At the DFT (PBEsol) level, anti-K2NiF4-type Ba₄Sb₂O shows a density of 5.484 g/cm³, a mean distance to the nearest neighbour of 2.987 Å, a lattice constant a of 5.205 Å, a lattice constant c of 18.08 Å and a mean distance from the Ba site to its first shell of neighbours of 2.762 Å. In experiments on it, a = 5.116, c = 17.946 Å (diffraction). At the DFT (PBE) level, cubic mercury selenide HgSe₂ (space group Pa3̄) shows a density of 7.358 g/cm³, a mean distance to the nearest neighbour of 2.553 Å, a lattice constant a of 6.866 Å and a mean distance from the Hg site to its 6 nearest neighbours of 2.914 Å. At the DFT (PBEsol) level, tetragonal Cu-Co-Pt-Ni compound CuCo₃PtNi₃ (space group P4̄m2) shows a density of 11.32 g/cm³, a mean distance to the nearest neighbour of 2.480 Å, a lattice constant a of 3.566 Å, a lattice constant c of 7.051 Å and a mean distance from the Cu site to its 12 nearest neighbours of 2.485 Å. At the DFT (PBEsol) level, monoclinic Mg₂ZrGeN₄ (space group Cm) shows a density of 3.662 g/cm³, a mean distance to the nearest neighbour of 1.913 Å, a lattice constant a of 9.472 Å, a lattice constant b of 5.697 Å, a lattice constant c of 5.470 Å and a β of the conventional cell of 124.4 °. According to DFT (PBE), cubic nickel sulfide NiS (space group Fm3̄m) has a density of 5.660 g/cm³, a mean distance to the nearest neighbour of 2.370 Å, a lattice constant a of 4.740 Å and a mean distance from the S site to its 6 nearest neighbours of 2.370 Å. In experiments on NiS (millerite, R3m), the density is 5.5 g/cm³ (specific gravity). According to PBE+D3(BJ), LiInNCl (space group R3m) has a density of 4.611 g/cm³, a mean distance to the nearest neighbour of 2.291 Å, a lattice constant a of 3.474 Å, a lattice constant c of 17.70 Å and a mean distance from the Li site to its 3 nearest neighbours of 2.443 Å. At the DFT (PBE) level, hexagonal tin phosphide Sn₃P₄ (space group P6₃/m) shows a density of 3.771 g/cm³, a mean distance to the nearest neighbour of 2.544 Å, a lattice constant a of 10.88 Å, a lattice constant c of 4.128 Å and a mean distance from the P site to its 3 nearest neighbours of 2.560 Å. According to DFT (PBE), CaSrZr2O6 (space group Amm2) has a density of 4.668 g/cm³, a mean distance to the nearest neighbour of 2.117 Å, a lattice constant a of 8.257 Å, a lattice constant b of 5.830 Å, a lattice constant c of 6.002 Å and a mean distance from the Ca site to its 12 nearest neighbours of 2.937 Å. At the DFT (PBEsol) level, AuCu3-type YPd₃ shows a density of 10.13 g/cm³, a mean distance to the nearest neighbour of 2.871 Å, a lattice constant a of 4.060 Å and a mean distance from the Pd site to its 12 nearest neighbours of 2.871 Å. Measurements on YPd3 (Pm-3m) find a = 4.074 Å (AuCu3 I type (L1_2)). At the DFT (PBE) level, tetragonal TlAlSSe (space group P4/mmm) shows a density of 6.131 g/cm³, a mean distance to the nearest neighbour of 2.797 Å, a lattice constant a of 3.956 Å, a lattice constant c of 5.925 Å and a mean distance from the Al site to its 6 nearest neighbours of 2.852 Å. At the r2SCAN meta-GGA level, cubic lanthanum titanium iron oxide La₂TiFeO₆ (space group Fm3̄m) shows a density of 6.535 g/cm³, a mean distance to the nearest neighbour of 2.111 Å, a lattice constant a of 7.859 Å and a mean distance from the Fe site to its 6 nearest neighbours of 1.992 Å. According to DFT (PBE), Fe2Pt2Cu3 (space group I4/mmm) has a density of 12.48 g/cm³, a mean distance to the nearest neighbour of 2.573 Å, a lattice constant a of 2.751 Å, a lattice constant c of 24.34 Å and a mean distance from the Cu site to its 12 nearest neighbours of 2.634 Å. According to DFT (PBE), Ba3CaMn4O12 (space group P-3m1) (remark: not the ground state) has a density of 5.593 g/cm³, a mean distance to the nearest neighbour of 2.108 Å, a lattice constant a of 5.633 Å, a lattice constant c of 9.332 Å and a mean distance from the Ca site to its 12 nearest neighbours of 2.875 Å. According to DFT-LDA, orthorhombic tantalum titanium silicide TaTi₃Si₄ (space group Pmmm) has a density of 6.403 g/cm³, a mean distance to the nearest neighbour of 2.569 Å, a lattice constant a of 3.526 Å, a lattice constant b of 4.273 Å, a lattice constant c of 7.521 Å and a mean distance from the Ta site to its 12 nearest neighbours of 2.742 Å. At the r2SCAN meta-GGA level, triclinic sodium lithium yttrium sulfide NaLiY₂S₄ (space group P1̄) (ordered P1̄ structure) shows a density of 3.257 g/cm³, a mean distance to the nearest neighbour of 2.661 Å, a lattice constant a of 6.795 Å, a lattice constant b of 7.836 Å and a lattice constant c of 7.885 Å. At the r2SCAN meta-GGA level, rhombohedral Zr₂CN (space group R3̄m) shows a density of 6.874 g/cm³ and a mean distance to the nearest neighbour of 2.322 Å. According to DFT (PBE), Sb2Ba2CuO6 (space group I4/mmm) has a density of 6.122 g/cm³, a mean distance to the nearest neighbour of 2.196 Å, a lattice constant a of 3.724 Å, a lattice constant c of 26.51 Å and a mean distance from the Sb site to its 2 nearest neighbours of 2.289 Å. According to DFT (PBEsol), orthorhombic PbGe₃O₈ (space group Cmmm) has a density of 7.277 g/cm³, a mean distance to the nearest neighbour of 1.919 Å, a lattice constant a of 6.382 Å, a lattice constant b of 6.534 Å, a lattice constant c of 6.053 Å and a mean distance from the Ge site to its 6 nearest neighbours of 1.921 Å. At the r²SCAN+rVV10 level, orthorhombic tungsten molybdenum selenide WMo₃Se₈ (space group Pmm2) shows a density of 7.356 g/cm³, a mean distance to the nearest neighbour of 2.531 Å, a lattice constant a of 3.309 Å, a lattice constant b of 13.13 Å, a lattice constant c of 5.733 Å and a mean distance from the Se site to its 3 nearest neighbours of 2.532 Å. At the DFT (PBEsol) level, orthorhombic Fe-Pt-Mn compound FePt₂Mn (space group Pmmm) (remark: not the ground state) shows a density of 15.12 g/cm³, a mean distance to the nearest neighbour of 2.666 Å, a lattice constant a of 2.744 Å, a lattice constant b of 3.682 Å, a lattice constant c of 5.445 Å and a mean distance from the Mn site to its 12 nearest neighbours of 2.695 Å. At the DFT (PBE) level, tetragonal silver scandium selenide AgScSe₂ (space group I4₁/amd) shows a density of 5.684 g/cm³, a mean distance to the nearest neighbour of 2.717 Å, a lattice constant a of 5.482 Å, a lattice constant c of 12.09 Å and a shortest distance from Ag to another atom of 2.759 Å. Experimentally, AgScSe2 (orthorhombic, AgErSe2 type, P212121) has a density of 5.33 g/cm³ (X-ray density). At the DFT (PBEsol) level, YInSnMoS8 (space group I-4m2) shows a density of 3.781 g/cm³, a mean distance to the nearest neighbour of 2.358 Å, a lattice constant a of 8.661 Å, a lattice constant c of 7.902 Å and a mean distance from the Sn site to its 4 nearest neighbours of 2.424 Å. According to PBE+D3(BJ), WS3 (space group P4/mbm) has a density of 3.406 g/cm³, a mean distance to the nearest neighbour of 2.173 Å, a lattice constant a of 12.08 Å, a lattice constant c of 3.743 Å and a shortest distance from W to another atom of 2.128 Å. At the DFT (PBE) level, cubic cobalt silicide CoSi (space group F4̄3m) shows a density of 4.393 g/cm³, a mean distance to the nearest neighbour of 2.202 Å, a lattice constant a of 5.086 Å and a shortest distance from Co to another atom of 2.202 Å. Measurements on CoSi (cubic, P213) find a density of 6.65 g/cm³. According to rev-vdW-DF2, monoclinic VPtSe₂Te₂ (space group P2/m) has a density of 7.728 g/cm³, a mean distance to the nearest neighbour of 2.596 Å, a lattice constant a of 5.778 Å, a lattice constant b of 3.667 Å, a lattice constant c of 6.692 Å and a β of the conventional cell of 92.55 °. According to DFT (PBEsol), cubic Laves phase NaAu₂ has a density of 11.68 g/cm³, a mean distance to the nearest neighbour of 2.915 Å, a lattice constant a of 7.797 Å and a mean distance from the Au site to its 6 nearest neighbours of 2.757 Å. Experiment gives it a = 7.81 Å (Cu2Mg type (C15)). At the DFT (PBEsol) level, YRh2 (space group Fd-3m) (-0.75% biaxial strain in the (001) plane) shows a density of 9.540 g/cm³, a mean distance to the nearest neighbour of 2.765 Å, a shortest distance from Y to its first shell of neighbours of 3.069 Å, a longest distance from Y to its first shell of neighbours of 3.218 Å and a strain normal to the (001) plane of 0.860 %. According to DFT (PBE), Cd2OFCl (space group Cmme) has a density of 4.133 g/cm³, a mean distance to the nearest neighbour of 2.312 Å, a lattice constant a of 6.039 Å, a lattice constant b of 13.06 Å, a lattice constant c of 6.014 Å and a mean distance from the Cd site to its 4 nearest neighbours of 2.321 Å. According to rVV10, pyrite-type PdS₂ has a density of 5.203 g/cm³, a mean distance to the nearest neighbour of 2.229 Å, a lattice constant a of 6.016 Å and a mean distance from the S site to its 4 nearest neighbours of 2.433 Å. Experimentally, PdS2 (orthorhombic, Pbca) has a density of 4.71 g/cm³. According to DFT (PBEsol), rhombohedral In-Sn compound In₅Sn (space group R32) has a density of 7.426 g/cm³, a mean distance to the nearest neighbour of 3.299 Å, a lattice constant a of 5.747 Å, a lattice constant c of 16.25 Å and a mean distance from the In site to its 12 nearest neighbours of 3.317 Å. According to DFT (PBE), trigonal SiNb₂N₃ (space group P3̄m1) has a density of 7.215 g/cm³, a mean distance to the nearest neighbour of 2.072 Å, a lattice constant a of 2.860 Å, a lattice constant c of 16.63 Å and a mean distance from the Si site to its 6 nearest neighbours of 1.940 Å. At the r2SCAN meta-GGA level, Hf2Zr5N7 (space group C2/m) (C2/m order with 33% unlike pairs) shows a density of 9.078 g/cm³, a mean distance to the nearest neighbour of 2.259 Å, a lattice constant a of 10.71 Å, a lattice constant b of 3.228 Å, a lattice constant c of 9.690 Å and a β of the conventional cell of 95.66 °.